Simulation summary

formula & symmetry & case & method & remark & calculated VBM–CBM gap [eV] & lab value \\
\hline
CaCu$_2$S$_2$ & #164 & (11-20)-oriented surface, 15.4 Å thick film & r2SCAN meta-GGA & - & 1.57 & - \\
LaIrZn & P-6m2 & (11-20) surface, 10.8 Å film & DFT-LDA & - & 0.00 & - \\
ilmenite-type CaSnO$_3$ & - & - & r2SCAN meta-GGA & - & 3.74 & band gap = 4.4 eV (powder, optical absorption) \\
CoB & #62 & (110)-oriented surface, 3.9 Å thick film & PBEsol+SOC & - & 0.00 & bulk CoB (Pnma): band gap = 0 eV (a metal, no gap) \\
PtAu$_5$ & #65 & (010)-oriented surface, 17.9 Å thick film & HSE03 & - & 0.00 & - \\
U$_2$Ni$_2$Sn & #127 & - & r²SCAN+SOC & - & 0.00 & band gap = 0 eV (a metal, no gap) \\
Ba2CuO3 & Immm & - & DFT (PBEsol) & - & 0.00 & - \\
La$_2$PtGa & #11 & - & DFT (PBEsol) & - & 0.00 & - \\
Mo$_4$CoGaS$_8$ & #216 & - & DFT (PBEsol) & - & 0.00 & - \\
Ba$_2$SiO$_4$ & #11 & (010)-oriented surface, 8.5 Å thick film & HSE06 hybrid DFT & - & 4.64 & - \\
Ta$_2$MoN$_3$ & #26 & (010)-oriented surface, 8.9 Å thick film & HSE06 hybrid DFT & - & 0.00 & - \\
BaCuBi & #109 & - & HSE06 hybrid DFT & doubtful & 0.26 & - \\
LaB2C2 & P4/mbm & - & SCAN & - & 0.00 & - \\
LaAg$_2$Al$_2$ & #129 & (100)-oriented surface, 6.6 Å thick film & HSEsol & - & 0.00 & - \\
KTaO$_3$ & #148 & (11-20)-oriented surface, 5.4 Å thick film & r²SCAN+rVV10 & - & 4.78 & bulk KTaO3 (perovskite, Pm-3m): band gap = 3.5 eV \\
RbLiZnO$_2$ & #12 & - & HISS & - & 4.66 & - \\
Ta$_4$Ru & #87 & - & MGGAC & - & 0.00 & - \\
Zr3S2Te3Se & P1 & - & HSE06+D3(BJ) & - & 0.41 & - \\
H$_3$CdSeBr$_3$ & #1 & - & HSE06+D3(BJ) & - & 3.66 & - \\
ZrGa$_2$Al$_3$ & #15 & (001)-oriented surface, 11.7 Å thick film & HSE06 hybrid DFT & - & 0.00 & - \\
ZnSiAs$_2$ & #40 & - & HSE06 hybrid DFT & - & 0.00 & ZnSiAs2 (chalcopyrite, I-42d): band gap = 1.74 eV (300 K) \\
Al$_8$As$_3$PSb$_4$ & #166 & - & HSE06 hybrid DFT & - & 0.00 & - \\
Ga$_5$P$_2$As$_2$Sb & #5 & (100)-oriented surface, 4.5 Å thick film & PBEsol+D3(BJ) & - & 0.00 & - \\
Y3Au4Ga2 & C2/m & (010) surface, 9.0 Å film & HSE06 hybrid DFT & - & 0.00 & - \\